Calculated properties

formula & symmetry & case & functional & computed electronic band gap [eV] & measured \\
\hline
CuCoS2 & No. 11 & - & GW (G0W0 from r²SCAN) & 1.03 & - \\
Hf3NbTa4Ge4 & No. 38 & - & HSE & 0.00 & - \\
ordered In1.5Ga0.5Sb & No. 164 & - & r²SCAN & 0.00 & - \\
21R-SiC & No. 160 & - & DSH & 3.01 & band gap = 2.86 eV (21R, 4.2 K, indirect, exciton gap (exciton binding energy not added)) \\
ordered Mg0.5Zn0.5S0.75Se0.25 & No. 156 & -1% strain applied along the [11-20] axis & HSE & 2.92 & - \\
AlZr3Ti2 & No. 123 & - & HSE & 0.00 & - \\
TaB & No. 63 & sheared by +1.5% between the [100] and [010] axes & DFT-LDA & 0.00 & unstrained TaB (Cmcm): band gap = 0 eV (a metal, no gap) \\
Ca2AlTaO6 & No. 148 & - & DD-r²SCANH & 6.88 & - \\
Au3TaTe4 & No. 215 & - & GW (G0W0 from r²SCAN) & 1.75 & - \\
HgCd3Te4 & Amm2 & - & HSE & 0.97 & Cd0.75Hg0.25Te (alloy, F-43m): optical gap = 1.03 eV (film, electrodeposited, annealed at 300 C, optical absorption) \\
BaMg2SbBi & Cm & - & GGA-PBEsol & 0.73 & - \\
ordered MoS0.5SeTe0.5 & No. 156 & - & rVV10 & 0.00 & - \\
MgCdZn5O7 & No. 160 & - & GGA-PBEsol & 0.44 & - \\
TiIrCoAl & No. 216 & under 8 GPa & HSE & 0.00 & - \\
RbAsS2 & No. 9 & - & HSE & 2.81 & - \\
ordered Ga0.75Al0.25N & No. 160 & +1.6% strain applied along the [11-20] axis & HSE & 3.34 & Ga0.75Al0.25N (alloy, P63mc): band gap = 3.95 eV (film, 106 nm, 300 K, spectroscopic ellipsometry) \\